Computed values

Al$_4$B$_3$As$_7$ (space group Imm2) by HSE06 → calculated lowest direct band-gap energy E$_{dir}$ 1.496 eV
BN (space group F-43m), +2.4% shear strain between [110] and [001] by HSE06 → calculated lowest direct band-gap energy E$_{dir}$ 10.20 eV, median energy of optical excitations 14.39 eV, ΔE vs. the undeformed cell 5.043 meV/atom, shear stress τ 11.58 GPa [measured: BN (hexagonal (layered), P63/mmc): smallest direct gap = 6.42 eV (film, 300 K, photocurrent excitation spectroscopy)]